crystal; space group; system; method; remark; result; observed
Al₃P₂As; No. 119; -; DFT-PBE; without LO-TO splitting; maximum zone-center phonon frequency (no LO-TO splitting) 434 cm-1; -
GeSi₂N₄; No. 74; biaxially strained by +1.6% in the (001) plane; DFT-PBE; -; "length of lattice vector a 5.713 angstrom; lattice parameter b 5.733 angstrom; length of lattice vector c 7.876 angstrom; theoretical density 4.759 g/cm3; mean nearest-neighbour distance 1.847 angstrom; shortest Si–X distance (X in the first shell) 1.800 angstrom"; -
NiZnSn₂; No. 164; -3% biaxial (0001) strain at constant perpendicular cell length; DFT-PBE; doubtful; E(ε) − E(0) 21.64 meV/atom; -
HfPtSi; No. 216; biaxially strained by +2% in the (110) plane; DFT-PBE; without LO-TO splitting; maximum zone-center phonon frequency (no LO-TO splitting) 259 cm-1; -
Sr2HfPbO6; Fm-3m; -; DFT-PBE; -; E_form -2.4 eV atom⁻¹; -
ordered Cd₀.₅Zn₀.₅S₀.₅Se₀.₅; No. 25; -; DFT-PBE; -; computed minimum direct energy gap 0.897 eV; Cd0.5Zn0.5S0.5Se0.5 (wurtzite, P63mc): band gap 2.45 eV (film, 300 K, optical transmission)
Ta3SiGe4; P-43m; -; DFT-PBE; without LO-TO splitting; maximum zone-center phonon frequency (no LO-TO splitting) 289 cm-1; -
Mn4CoP; P4/mcc; -; DFT-PBE; -; mean atomic volume 11 Å³ per atom; -
ZrSe₂; No. 225; -; rSCAN; doubtful; DOS within ~0.2 eV of E_F 0.267 states/eV per atom; -
Bi₂O₂Te; No. 139; -; DFT-PBEsol; -; mean atomic volume 20 Å³ per atom; -
CsTlCl3; Fm-3m; -; GLLB-SC; -; electron band mass 0.34 mₑ; -
ordered GeS₀.₂₅Se₀.₅Te₀.₂₅; No. 6; biaxially strained by -2% in the (001) plane; DFT (r2SCAN); -; directionally averaged hole effective mass (harmonic mean) 0.362 mₑ; -
ScIn₃Ga₂P₆; No. 8; -; PET-OMAD-S+D3(BJ) (machine-learned potential); without LO-TO splitting; maximum zone-center phonon frequency (no LO-TO splitting) 386 cm-1; -
ScN; No. 194; -; DFT-PBE; -; E_form -1.6 eV atom⁻¹; ScN (Fm-3m): formation enthalpy -284.5 kJ/mol (single crystal, 298 K)
HT-clinoenstatite MgSiO₃; -; -; rigid-ion Morse (force field); -; mean atomic volume 11 Å³ per atom; MgSiO3 (Pbca): volume 10.42 Å³/atom (diffraction)
Bi₂RuFeO₆; No. 146; biaxially strained by +1% in the (0001) plane; DFT-PBE; -; "N(E_F) 0.428 states/eV per atom; DOS spin polarization near E_F -99.70 %; max. atomic spin moment m_s 3.811 Bohr magnetons"; -